Simulation summary

Compound	Space group	System	Method	Volume per atom [A^3/atom]	measured
2H-NbTe₂	-	-	rVV10	28.3	NbTe2 (C2/m): volume 26.20 Å³/atom (diffraction)
In5GaAs6	Pm	+1.5% biaxial strain in the (010) plane	GGA-PBE	29.1	-
Bi2 O2 S1	No. 139	-	PET-OMat-S (machine-learned potential)	18.1	-
YScO3	R32	-	GGA-PBEsol	12.9	-
Pd5GaAs	P4/mmm	-1% uniaxial strain along [110]	GGA-PBEsol	15.0	-
C2 Ge1 Si2 Sn1	No. 8	+0.75% biaxial strain in the (100) plane	GGA-PBEsol	15.3	-
ordered Ba₀.₅Sr₀.₅F₂	No. 123	-	SevenNet-0+D3(BJ) (machine-learned potential)	18.5	-
ordered Mg₀.₅Zn₀.₅O	No. 156	P3m1 order with 12% unlike pairs	DFT-LDA	11.6	-
C5 Sn3	No. 215	-	r²SCAN	13.0	-
orthorhombic LaScO₃	-	-	GGA-PBE	13.6	volume 13.31 Å³/atom (diffraction)
beta-MoB	-	-	r2SCAN+rVV10	10.3	MoB (I41/amd): volume 10.23 Å³/atom (diffraction)
Ge1 N4 Si1 Sn1	No. 6	+3% biaxial strain in the (100) plane	PET-OMAD-S (machine-learned potential)	13.4	-